| formula | space group | system | theory | result | lab value |
|---|---|---|---|---|---|
| monoclinic ordered Ga₀.₈Al₀.₂As₀.₆Sb₀.₄ | Cm, no. 8 | biaxially strained by -0.8% in the (001) plane | GGA-PBE | volume 25.8 Å^3/atom | - |
| cubic AlGe₂TaO₆ | Fm3̄m, no. 225 | - | GGA-PBEsol | electron effective mass m* 0.27 m_0 | - |
| rhombohedral bismuth iron oxide | R3c, no. 161 | -1% uniaxial deformation along [11̄00] | GGA-PBEsol | calculated direct band gap 0.834 eV | - |
| hexagonal mercury(II) telluride | P6₃/mmc, no. 194 | - | r²SCAN+rVV10 | volume 28.4 Å^3/atom | HgTe (F-43m): volume 33.85 Å³/atom (diffraction) |